We ran DFT-r2SCAN on the Sr-Cu-Au-In compound Sr2CuAuIn4 [Amm2] and found that its formation enthalpy is -0.51 eV atom⁻¹.
We ran SevenNet-l3i5 (machine-learned potential) on Cd2HgSSe2 [Cmc21] and found that its cell volume per atom is 29.0 Å³ per atom.
When the Pt-Au compound PtAu4 [Immm] is calculated with DFT-PBEsol, the formation enthalpy is 0.02 eV atom⁻¹.
When cubic BaTiO3 [Pm-3m] is calculated with GW (G0W0@PBE), the calculated Eg is 3.05 eV. As measured, it has a band gap of 3.41 eV (thermal gap from high-temperature equilibrium conductivity (above 600 C), conductivity minimum vs PO2).
We ran PBEsol+SOC on hafnium telluride (Hf5Te4) [I4/m] and found that its electronic density of states near the Fermi level (within about 0.2 eV) is 0.566 states/eV per atom.
When chalcostibite copper antimony disulfide (at 4.5 GPa) is calculated with GLLB-SC, the calculated minimum direct band gap is 2.212 eV. As measured, CuSbS2 (Pnma) at ambient pressure has a smallest direct gap of 1.6 eV (300 K, optical absorption).
We ran N12 on scandium nickel silicide (ScNi2Si3) [I4/mmm] and found that its cell volume per atom is 13.6 Å³ per atom.
We ran DFT-r2SCAN on ZrPo [P6_3/mmc] (under uniaxial strain of +1.5% in the [1-100] direction, other dimensions fixed) and found that its lowest zone-centre optic mode frequency (negative when imaginary) is 90.62 1/cm.
When the Ba-Mg-Li compound Ba6MgLi [I4/mmm] is calculated with MS-B86bl, the calculated Eg is 0.00 eV.
When the V-Pd-Cu compound V3PdCu [I4mm] ((001) biaxial strain, ε = -1.5%) is calculated with DFT-r2SCAN, the perpendicular strain ε⊥ along the (001) normal is 1.905 %.
When C7H5NO5 [P-1] ((001) biaxial strain, ε = -1.5%) is calculated with HSE06+D3, the cell volume per atom is 9.8 Å³ per atom. Measurements on unstrained C7H5NO5 (P-1) find a volume of 9.91 Å³/atom (120 K, diffraction).
We ran DFT-r2SCAN on Ga5PAs2Sb2 [I-4m2] and found that its me* is 0.04 mₑ.
When Pb4SSeTe2 [P4mm] is calculated with DFT-PBEsol, the relative energy vs. P4/mmm ordering is -20.90 meV/atom.
When the Ni-Zn compound Ni7Zn [Fm-3m] is calculated with DFT-PBEsol, the elastic stiffness constant C44 is 139.3 GPa, the highest spin moment of any atom is 0.457 μ_B, the ν (Hill average) is 0.306, the polycrystalline longitudinal sound velocity is 6.067 km s⁻¹, the S-wave velocity of the polycrystalline material is 3.208 km s⁻¹ and the Debye temperature from elastic wave velocities is 486.1 K.
We ran DFT-PBEsol on nickel titanium germanide (NiTi2Ge2) [C2/m] and found that its calculated Eg is 0.00 eV.
We ran DFT-PBEsol on the Ag-Cu-In compound Ag3CuIn2 [Amm2] and found that its unit-cell parameter a is 4.577 Å, its unit-cell parameter b is 3.106 Å, its c-axis lattice parameter is 14.70 Å, its volumetric mass density is 9.804 g/cm3 and its average nearest-neighbor distance is 2.835 Å.
When AsSF [P21] is calculated with HSE06+D3(BJ), the calculated minimum direct band gap is 3.299 eV and the orientationally averaged effective hole mass (harmonic average) is 1.001 mₑ.
When Ga7P2AsSb4 [R3m] is calculated with PET-OMAD-S (machine-learned potential), the GH is 30.33 GPa, the polycrystalline Young's modulus (Hill) is 77.20 GPa, the elastic stiffness constant C11 is 101.2 GPa, the elastic stiffness constant C12 is 35.68 GPa, the elastic stiffness constant C13 is 30.61 GPa and the elastic stiffness constant C33 is 113.3 GPa.
When IrTeBr [P3m1] is calculated with DFT (LDA), the bulk elastic modulus is 38 GPa.
We ran DFT-r2SCAN on Mg2TeO5 [Cmcm] and found that its volumetric mass density is 4.393 g/cm3, its average nearest-neighbor distance is 1.924 Å, its unit-cell parameter a is 3.867 Å, its unit-cell parameter b is 10.14 Å, its c-axis lattice parameter is 9.877 Å and its avg. NN distance at the Te site (6 neighbors) is 1.926 Å.
When C5H12N2S [P2_1/c] (at 2 GPa) is calculated with r²SCAN+D4, the cell volume per atom is 7.8 Å³ per atom. Measurements on C5H12N2S (P21/c) at ambient pressure find a volume of 9.82 Å³/atom (293 K, diffraction).
We ran PET-MAD-S 1.6 (machine-learned potential) on the Pd-Au-Mg compound Pd2AuMg [P4_2/mmc] and found that its cell volume per atom is 16.0 Å³ per atom.
We ran PBEsol+D3 on RbLiGeF6 [P312] and found that its lowest zone-centre optic mode frequency (negative when imaginary) is 62.62 1/cm.
When the Co-Cu-Al compound Co3CuAl3 [R3m] is calculated with DFT (LDA), the electronic density of states near the Fermi level (within about 0.2 eV) is 0.786 states/eV per atom, the degree of spin polarisation around EF is -36.92 % and the highest spin moment of any atom is 1.547 μ_B.
When hafnium tin platinum sulfide (HfSnPt2S8) [P2/m] ((001) biaxial strain, ε = -1%) is calculated with rVV10, the cell volume per atom is 21.0 Å³ per atom.
We ran N12 on the Zr-Co-Ga compound Zr4CoGa [P4/mcc] and found that its calculated Eg is 0.00 eV.
When CuAsS [Pbcn] is calculated with DFT-r2SCAN, the cell volume per atom is 19.3 Å³ per atom. In experiments on CuAsS (Pnma), the volume is 19.35 Å³/atom (298 K, diffraction).
We ran PBEsol+DMFT on Cu5Fe [Cmmm] and found that its max. long-lived d moment (PM state) is 2.449 μ_B and its largest instantaneous d-shell magnetic moment is 2.637 μ_B.
When the Cr-Ag compound CrAg5 [Cmmm] is calculated with MACE-MPA-0 (machine-learned potential), the GH is 30.31 GPa, the polycrystalline Young's modulus (Hill) is 81.61 GPa, the ν (Hill average) is 0.346, the polycrystalline longitudinal sound velocity is 3.748 km s⁻¹, the S-wave velocity of the polycrystalline material is 1.817 km s⁻¹ and the Debye temperature from elastic wave velocities is 232.7 K.
We ran DFT (LDA) on the Au-Cu compound AuCu [Pm-3m] ((001) biaxial strain, ε = -1.2%) and found that its electronic density of states near the Fermi level (within about 0.2 eV) is 0.309 states/eV per atom and its Fermi velocity averaged over the Fermi surface is 10.65 10⁵ m/s.
We ran DFT-PBEsol on Au5In [P2/m] and found that its formation enthalpy is -0.09 eV atom⁻¹.
When Na2GaBO4 [I-4] is calculated with DFT-r2SCAN, the me* is 0.45 mₑ.